Calculations on CaAgSeI (space group R-3m, rhombohedral) (with the lattice vectors of CaAgTeI) with HSE06+D3 (remark: without LO-TO splitting) yield a top optical phonon of 217 cm⁻¹.
With DFT (PBEsol), we obtain for Y3Si (space group Pm-3m, cubic) a density of states within about 0.2 eV of the Fermi level of 1.189 states/eV per atom, a mean Fermi velocity of 3.397 10⁵ m/s, a Drude plasma energy (mean over directions) of 4.402 eV and a resistivity times mean free path, ρλ (mean over directions) of 10.25 10⁻¹⁶ Ω m².
Calculations on CsK2Bi (space group Fm-3m, cubic) with DFT (PBEsol) yield a lowest optical phonon at the zone centre (negative if imaginary) of 41.16 cm⁻¹.
Calculations on ordered MgSe0.25Te0.75 (space group R3m, rhombohedral) ((0001) in-plane biaxial strain of -1.6%) with DFT (PBEsol) (remark: without LO-TO splitting) yield a top optical phonon of 309 cm⁻¹.
With AM05, we obtain for Zr4Co4ZnAg (space group C2/m, monoclinic) (remark: doubtful: it includes the strain energy of another functional's geometry) an energy of formation of -0.29 eV per atom.
Calculations on LiYPtSn (space group F-43m, cubic) with PET-OMat-S+D3(BJ) (machine-learned potential) yield a longitudinal speed of sound in a polycrystal of 4.449 km/s, a transverse speed of sound in a polycrystal of 2.534 km/s and an elastic Debye temperature of 318.3 K.
Calculations on Ti2Ni2Ga (space group Cmmm, orthorhombic) with SevenNet-l3i5 (machine-learned potential) (remark: doubtful: it relaxed to a cell whose proportions differ from the given one's by over 8%) yield an energy of formation of -0.54 eV per atom.
With r2SCAN meta-GGA, we obtain for gallium arsenide (ε_[111] = +1.2%, uniaxial) (remark: without LO-TO splitting) a top optical phonon of 265 cm⁻¹. In experiments on unstrained GaAs (F-43m), the highest zone-centre phonon is 269.1 cm⁻¹ (polycrystal, 295 K, micro-Raman).
Calculations on Ba3Sr3As4P2 (space group P-62m, hexagonal) with rSCAN (remark: doubtful: it includes the strain energy of another functional's geometry) yield an energy of formation of -1.25 eV per atom.
Calculations on GaAlBAs3 (space group Imm2) with DFT (PBEsol) yield a transverse speed of sound in a polycrystal of 3.328 km/s, an elastic Debye temperature of 408.3 K and a hole mass (harmonic mean over directions) of 0.173 m_e.
Calculations on FrTl2TaO4 (space group I-42m, tetragonal) with HSE06 hybrid DFT yield a calculated band gap of 2.02 eV.
With DFT (PBEsol), we obtain for ordered GaP0.25As0.5Sb0.25 (space group I-42m, tetragonal) a mean electron mass of 0.04 electron masses.
With SCAN, we obtain for Rb2LiBi (space group Cmcm, orthorhombic) an energy of formation of -0.49 eV per atom.
With DFT (PBEsol), we obtain for Sn2CN4 (space group Aea2, orthorhombic) (ε_[001] = +1.2%, uniaxial) an energy relative to the unstrained cell of 0.661 meV/atom and a uniaxial stress, positive in tension of 0.937 GPa.
With PET-OMat-S (machine-learned potential), we obtain for AgLiTe (space group Pnma, orthorhombic) (remark: without LO-TO splitting) a top optical phonon of 311 cm⁻¹.
With rev-vdW-DF2, we obtain for Sn2TiS6 (space group C2/m, monoclinic) an energy of formation of -0.77 eV per atom.
Calculations on Cs3AgBr4 (space group Pm-3m) with DFT-LDA yield a volume of 38.5 Å³ per atom.
With HSE06 hybrid DFT, we obtain for ordered AgGaS1.5Te0.5 (space group C2, monoclinic) ((010) in-plane biaxial strain of -0.75%) a longest distance from Ag to its first shell of neighbours of 2.776 Å and a strain normal to the (010) plane of 1.002 %.
Calculations on Bi2S3 (space group R-3c) (+1.6% uniaxial strain along [0001], other dimensions held) with DFT (PBEsol) yield an energy relative to the unstrained cell of 1.374 meV/atom and a uniaxial stress, positive in tension of 1.010 GPa.
With r2SCAN meta-GGA, we obtain for Sc2InF7 (space group Cmmm, orthorhombic) a mean electron mass of 2.49 electron masses.
Calculations on rutile germanium dioxide (ε_[001] = -2%, uniaxial) with PET-OMat-S (machine-learned potential) yield an energy relative to the unstrained cell of 4.904 meV/atom and a uniaxial stress, positive in tension of -8.205 GPa.
Calculations on wolframite-type scandium tantalate (uniaxially strained by -3% along [010], zero transverse strain) with DFT (PBEsol) (remark: without LO-TO splitting) yield a top optical phonon of 838 cm⁻¹.
With DFT (PBEsol), we obtain for TiTa2Al2 (space group P4/mbm, tetragonal) a bulk modulus of 161 GPa.
Calculations on full-Heusler MnFe2Si (ε_[001] = +0.75%, uniaxial) with DFT (PBEsol) yield a density of states within about 0.2 eV of the Fermi level of 0.985 states/eV per atom, a mean Fermi velocity of 1.339 10⁵ m/s, a spin polarisation near the Fermi level of 98.05 %, a largest spin moment on one atom of 2.409 μB, an energy relative to the unstrained cell of -0.016 meV/atom and a uniaxial stress, positive in tension of 0.231 GPa.